Computed values

compound, space group, case, functional, remark, result, observed
Ta5Co, C2/m, "(100) slab, 9.6-Å-thick slab", HSE12s, -, computed band gap 0.00 eV, -
Na2ScAgF6, R3, "neutral Na vacancy (site 2 of 2), 30-atom cell, from the pure elements", r2SCAN meta-GGA, -, E_f 4.86 eV, -
YNbO4, I4_1/amd, -, PET-MAD-S 1.6 (machine-learned potential), -, average volume per atom 14.5 Å³ per atom, YNbO4 (C2/c): volume = 12.22 Å³/atom (diffraction)
Rb3OI, P6_3/mmc, "neutral vacant Rb site, 30-site supercell", DD-r²SCANH, -, computed energy gap between occupied and unoccupied states 2.505 eV; net magnetic moment of the simulation cell (spin only) 1 Bohr magnetons; maximum spin magnetic moment on a single atom 0.392 Bohr magnetons, -
Al5PAsSb3, Imm2, -, PET-MAD-S 1.6 (machine-learned potential), -, formation energy from the elements -0.38 eV atom⁻¹, -
Nb3CN2, P2_1, -, r2SCAN meta-GGA, -, min. internuclear distance 2.190 Å, -
Al2BP3, Imm2, "(100) surface, 3.6 Å film", r2SCAN meta-GGA, -, computed lowest direct band-gap energy E_dir 2.266 eV, -
beta-InSe, -, "Cd dopant on a Se site, 1 out of 16", HSE06+D3(BJ), doubtful, computed largest energy gap near the Fermi level 0.614 eV, "undoped InSe (P63/mmc): band gap = 1.27 eV (300 K, optical absorption)"
AgCu7, Fmmm, "Au dopant on a Cu site (site 2 of 3), 1 out of 28", r2SCAN meta-GGA, -, electronic density of states near the Fermi level (within about 0.4 eV) 0.284 states/eV per atom, -
ordered CdS0.5Se0.5, I-42d, "(110) slab, 8.4-Å-thick slab", HSE06 hybrid DFT, -, conduction band minimum below the vacuum level 4.01 eV, -
RhAl3, P6_3/mmc, "(0001) slab, 3.9-Å-thick slab", PBEsol+DMFT, -, largest lasting magnetic moment of any d shell in the paramagnetic regime 0.095 Bohr magnetons; maximum short-time (τ = 0) d-shell moment 1.122 Bohr magnetons; quasiparticle mass enhancement 1/Z 1.036, -
Mg2Cd2STe3, Cm, "(010) slab, 4.4-Å-thick slab", HSE06 hybrid DFT, -, computed band gap 3.31 eV, -
VTa4NbC6, P3m1, "Ti dopant on a vanadium site, 1 out of 4", r2SCAN meta-GGA, -, substitution energy E_sub -1.31 eV, -
Mg3La3AuIn2, P-62m, "(10-10) surface, 6.6 Å film", DFT (PBEsol), -, work function Φ 2.88 eV, -
HfPtNiZn, I-4m2, -, HSEsol, -, computed band gap 0.00 eV, -
Y2Pt9Sb, P4/mmm, -, r²SCAN+SOC, -, electronic density of states near the Fermi level (within about 0.4 eV) 0.475 states/eV per atom, -
CaLa2Te3, P-3m1, "(10-10) slab, 7.8-Å-thick slab", r2SCAN meta-GGA, -, work function Φ 3.11 eV, -
In3SbTe6, P21/m, "I substituting for Te (site 1 of 6), 1 in 24", r²SCAN+D4, -, substitution energy E_sub 0.10 eV, -
CrRh3, Pm-3m, -, DFT (PBEsol), -, average volume per atom 13.1 Å³ per atom, -
PdNi3, R-3m, "(11-20) slab, 6.4-Å-thick slab", DFT (PBEsol), -, γ_surf 2.23 J/m², -
Pd2Ni3PtSi4, Amm2, -, PET-OMat-S (machine-learned potential), -, isotropic aggregate VS 2.390 km/s; Debye temperature ΘD from the average sound velocity 342.6 K, -
Sc2Zn2O5, P-3m1, -, DFT (PBEsol), -, softest optical mode frequency at q = 0 (negative if unstable) 50.74 cm^-1, -
ScPt2Zn, P4/mmm, "(110) slab, 4.7-Å-thick slab", DFT (PBEsol), -, electronic density of states near the Fermi level (within about 0.2 eV) 0.419 states/eV per atom, -
Sr2AlNbO6, I4/m, "neutral vacant O site (site 1 of 2), 40-site supercell", DFT (PBEsol), -, mean radial shift ⟨Δr⟩ of the defect's first neighbours (negative if inward) -0.001 Å; displacement d_max of the most displaced host atom 0.057 Å, -
Cu2AgInTiSe4, P-42m, -, WC, -, me* 0.73 m₀, -
W2Al5, P4/mbm, "(100) surface, 4.6 Å film", HSE06 hybrid DFT, -, computed band gap 0.00 eV, -
Zn3S2Se, P-4m2, "Te dopant on a Se site, 1 out of 8", r2SCAN meta-GGA, -, substitution energy E_sub 0.91 eV, -
Au3In3S3TeSe2, Cm, -, PBEsol+D3(BJ), -, electronic density of states near the Fermi level (within about 0.4 eV) 0.270 states/eV per atom, -
PtPd5, P-6m2, "(11-20) slab, 4.1-Å-thick slab", HSE06 hybrid DFT, doubtful: it includes the strain energy of another functional's geometry, γ_surf 1.64 J/m², -
ScZrBi, I4/mmm, "Hf substituting for Zr, 1 in 10", BEEF-vdW, -, electronic density of states near the Fermi level (within about 0.4 eV) 0.987 states/eV per atom, -
Mg2ZnSi, Amm2, -, PET-OMAD-S (machine-learned potential), -, formation energy from the elements -0.08 eV atom⁻¹, -
Ti4N3, Cmmm, "W dopant on a Ti site (5-fold site), 1 out of 16", HSE06 hybrid DFT, -, substitution energy E_sub 3.11 eV, -